Task: estimate the MACE-MPA-0 (machine-learned potential) result for Zn3NiIr2Ti3 [No. 189].
Answer: mean atomic volume 14.6 Å3/atom

Task: estimate the OFR2 result for Ga3Ru2Ca [No. 191].
Answer: mean atomic volume 17.1 Å3/atom

Q: What does DFT-r2SCAN give for GaO [Imm2] (-0.5% uniaxial strain along [010])?
A: The mean atomic volume is 15.2 Å3/atom.

Q: What does DFT-r2SCAN give for PbSnSeS [Pmm2]?
A: The mean atomic volume is 27.4 Å3/atom.

Task: estimate the DFT-r2SCAN result for B1 PbSe (pressurized to 4 GPa).
Answer: mean atomic volume 27.6 Å3/atom
Experiment gives PbSe (Fm-3m) at ambient pressure a volume of 28.67 Å³/atom (298 K, diffraction).

Task: estimate the DFT-PBEsol result for Ni3Al [Fm-3m].
Answer: mean atomic volume 11.0 Å3/atom

Q: What does SOGGA give for W [No. 66]?
A: The mean atomic volume is 16.0 Å3/atom.
In the lab, W (Im-3m) shows a volume of 15.85 Å³/atom (diffraction).

Task: estimate the DFT-HSE06 result for SnGeSSe [Pmmn] (at 1.5 GPa).
Answer: mean atomic volume 23.5 Å3/atom

Q: What does DFT-r2SCAN give for GaSc2N3 [No. 139] (+1% biaxial strain parallel to (001))?
A: The mean atomic volume is 11.0 Å3/atom.

Q: What does DFT (LDA) give for Hg3SnS4 [No. 215]?
A: The mean atomic volume is 26.8 Å3/atom.

Task: estimate the MACE-MPA-0 (machine-learned potential) result for Al2BaGe2 [No. 139].
Answer: mean atomic volume 24.2 Å3/atom
As measured, it has a volume of 23.56 Å³/atom (diffraction).

Q: What does DFT-PBEsol give for GeSi5 [I-4m2] (-0.8% uniaxial strain along [001])?
A: The mean atomic volume is 20.3 Å3/atom.